First-principles data

| compound | symmetry | case | functional | remark | result | lab value |
|---|---|---|---|---|---|---|
| NbNiSi3 | Cmmm, orthorhombic | +1.6% uniaxial strain along [001] | vdW-DF3-opt2 | - | calculated VBM–CBM gap 0.00 eV | - |
| InGeSb | Cm, monoclinic | - | LDA | doubtful: it includes the strain energy of another functional's geometry | formation energy per atom 0.08 eV atom⁻¹ | - |
| NbSn2Se2S4 | C2/m | +1.5% biaxial strain in the (001) plane | LDA | - | N(E) within ~0.2 eV of EF 0.290 states/eV per atom | - |
| ZrPtIn | P-62m, hexagonal | - | PBEsol | - | average volume per atom 19.1 Å3/atom | - |
| WAlO4 | Cmmm, orthorhombic | +1.5% biaxial strain in the (001) plane | HSE06 | - | average volume per atom 10.1 Å3/atom | unstrained WAlO4 (C2/m): volume = 9.78 Å³/atom (diffraction) |
| SrCa3SiGe | Pm, monoclinic | - | r2SCAN | - | a-axis length 7.900 Å; unit-cell parameter b 4.889 Å; lattice constant c 9.062 Å; theoretical density 2.928 g/cm^3; mean nearest-neighbour distance 3.059 Å | - |
| CrVZrN3 | P3m1 | -0.75% biaxial strain in the (0001) plane | PBEsol | - | strain component in the direction normal to (0001) 0.657 % | - |
| Pd3Sb | Pm-3m, cubic | - | r2SCAN | - | N(E) within ~0.2 eV of EF 0.757 states/eV per atom; ⟨vF⟩ 3.828 10⁵ m/s; Hill-averaged shear modulus GH 37.91 GPa; modulus of elasticity (Hill average) 105.4 GPa; elastic constant C11 205.6 GPa; elastic constant C12 137.7 GPa | - |
| Hf3Zr3PtSb2 | P-62m, hexagonal | +2% biaxial strain in the (0001) plane | optB88-vdW | - | N(E) within ~0.2 eV of EF 0.582 states/eV per atom | - |
| C9H5N | P-1 | +1.5% biaxial strain in the (001) plane | AK13 | - | effective mass of electrons 4.17 m₀ | - |
| AgCu2GaS4 | Pmn2_1, orthorhombic | on the lattice of AgCd2GaS4 | PBEsol | - | N(E) within ~0.4 eV of EF 0.838 states/eV per atom | - |
| AgSn2Te3 | Immm, orthorhombic | - | LAK | - | N(E) within ~0.2 eV of EF 0.362 states/eV per atom | - |
| α-BiFeO3 | - | +3.6% shear strain between [1-100] and [11-20] | PBEsol | doubtful | orientationally averaged effective hole mass (harmonic average) 2.552 m₀ | - |
| Li2EuGeS4 | I-42m, tetragonal | +1.5% biaxial strain in the (100) plane | HSE06 | - | maximum site-projected spin moment 6.717 Bohr magnetons | - |
| SrPbSn2O6 | I-42m, tetragonal | +1.5% biaxial strain in the (100) plane | PET-MAD-S 1.6 (machine-learned potential) | - | average volume per atom 13.6 Å3/atom | - |
| InY2Pd3 | P4/mmm, tetragonal | - | r2SCAN | doubtful: the k-mesh, or the interpolation on it, may be too coarse | N(E) within ~0.2 eV of EF 0.498 states/eV per atom | - |
| GeGa4STe6 | P-3m1 | on the lattice of GeIn4STe6 | rev-vdW-DF2 | - | N(E) within ~0.4 eV of EF 0.495 states/eV per atom | - |
| Pd8Sn2Bi | C2/m | +1.6% uniaxial strain along [100] | HISS | - | N(E) within ~0.4 eV of EF 0.295 states/eV per atom; strain energy 0.793 meV/atom; uniaxial stress (tension positive) 1.086 GPa | - |
| Pd4Cu3Sn2 | C2/m, monoclinic | - | r2SCAN | - | d_min(Sn–first shell) 2.659 Å; d_max from Sn to its first coordination shell 2.944 Å | - |
| pyrite-type TiO2 | - | - | MVS | - | orientationally averaged effective hole mass (harmonic average) 0.794 m₀; median energy of optical transitions 4.565 eV | TiO2 (anatase, I41/amd): hole mass = 0.8 m_e |
| ZrAl3-type MnPd3 | - | +2% biaxial strain in the (100) plane | MGGAC | - | N(E) within ~0.2 eV of EF 0.661 states/eV per atom; near-EF spin polarization -31.51 %; maximum site-projected spin moment 4.256 Bohr magnetons | unstrained MnPd3 (long-period Cu3Au-type superlattice, I4/mmm): ordered moment = 4.1 μB (powder, for Mn, neutron diffraction) |
| V7Cu | I4/mmm, tetragonal | - | r2SCAN | - | a-axis length 4.174 Å; lattice constant c 11.98 Å; theoretical density 6.686 g/cm^3; mean nearest-neighbour distance 2.533 Å | - |
| Mn3Pd | P-4m2, tetragonal | - | BEEF-vdW | - | net magnetization 0.00 μ_B/atom | - |
| CoPtCu5 | R3m, rhombohedral | - | r2SCAN | - | a-axis length 2.591 Å; lattice constant c 44.01 Å; theoretical density 11.13 g/cm^3; mean nearest-neighbour distance 2.532 Å; d_min(Co–first shell) 2.541 Å; d_max from Co to its first coordination shell 2.591 Å | - |
| Al3PBi2 | P4/mmm, tetragonal | - | LDA | - | N(E) within ~0.2 eV of EF 0.461 states/eV per atom | - |
| HfZr2SiO8 | Pmmn, orthorhombic | - | PBEsol | - | effective mass of electrons 0.94 m₀ | - |
| NiFe3O6 | Cmmm, orthorhombic | -1.5% uniaxial strain along [001] | PBEsol | doubtful | strain energy 1.593 meV/atom; uniaxial stress (tension positive) -3.906 GPa | - |
| SrTaNO2 | Ima2 | -4.5% biaxial strain in the (001) plane | evGW0@r2SCAN | - | calculated lowest direct band-gap energy E_dir 1.893 eV | unstrained SrTaNO2 (I4/mcm): band gap = 2.1 eV |
| InAlTe2 | I4/mcm, tetragonal | - | PBEsol | - | average volume per atom 28.9 Å3/atom | - |
| WCo3 | Pm-3n, cubic | - | PET-OMat-S (machine-learned potential) | - | longitudinal wave velocity of the polycrystalline aggregate 4.826 km/s; polycrystalline transverse sound velocity 1.806 km/s; θD from the mean sound velocity 266.1 K | - |
| TaTi3C4 | Pm-3m, cubic | - | r2SCAN | - | average volume per atom 10.4 Å3/atom | - |
| MgCu2SiTe4 | I-42m | - | PBE0 | - | calculated VBM–CBM gap 2.27 eV | - |